Q: What does LDA give for tetragonal LiBrF [I4/mmm]?
A: The V/N is 16.1 Å³/atom.

Task: estimate the PET-MAD-S 1.6+D3(BJ) (machine-learned potential) result for Pb2HfTiO6 [Fm-3m] (-2.25% biaxial strain in the (001) plane).
Answer: V/N 12.6 Å³/atom

Task: estimate the GGA-PBE result for rhombohedral ordered In0.5Ga0.5As [R-3m].
Answer: V/N 21.7 Å³/atom

Q: What does LDA give for tetragonal HSe [P41212]?
A: The V/N is 16.0 Å³/atom.

Q: What does GGA-PBEsol give for rhombohedral SnGeSTe [R3m] (biaxially strained by -3.6% in the (0001) plane)?
A: The V/N is 24.3 Å³/atom.

Task: estimate the PET-MAD-S 1.6 (machine-learned potential) result for tetragonal NaAgSe [P4/nmm].
Answer: V/N 21.9 Å³/atom

Q: What does rev-vdW-DF2 give for trigonal Ge2Al2Te5 [P-3m1]?
A: The V/N is 27.3 Å³/atom.

Q: What does PW91 give for orthorhombic TaNbV2O10 [Amm2] (biaxially strained by +2% in the (001) plane)?
A: The V/N is 16.3 Å³/atom.

Task: estimate the rev-vdW-DF2 result for Cu2PBr [P-6m2].
Answer: V/N 20.7 Å³/atom

Q: What does MACE-MPA-0 (machine-learned potential) give for Ta10Ge5Si [Fmm2] (+1.2% biaxial strain in the (001) plane)?
A: The V/N is 16.6 Å³/atom.

Q: What does GGA-PBEsol give for orthorhombic CaPbO2 [Pmma]?
A: The V/N is 15.9 Å³/atom.

Q: What does PBE+D3(BJ) give for tetragonal ZnSnO2 [P4mm]?
A: The V/N is 16.8 Å³/atom.

Task: estimate the PET-OMat-S (machine-learned potential) result for rhombohedral CoNi2Cu2 [R-3m].
Answer: V/N 11.2 Å³/atom

Task: estimate the r²SCAN result for tetragonal TiWO5 [I4mm].
Answer: V/N 17.4 Å³/atom

Task: estimate the GGA-PBEsol result for alpha-Sr2VO4 (biaxially strained by +1.5% in the (110) plane).
Answer: V/N 13.1 Å³/atom
Experimentally, unstrained Sr2VO4 (I4/mmm) has a volume of 13.22 Å³/atom (diffraction).

Q: What does LDA give for VPtSi [F-43m]?
A: The V/N is 15.7 Å³/atom.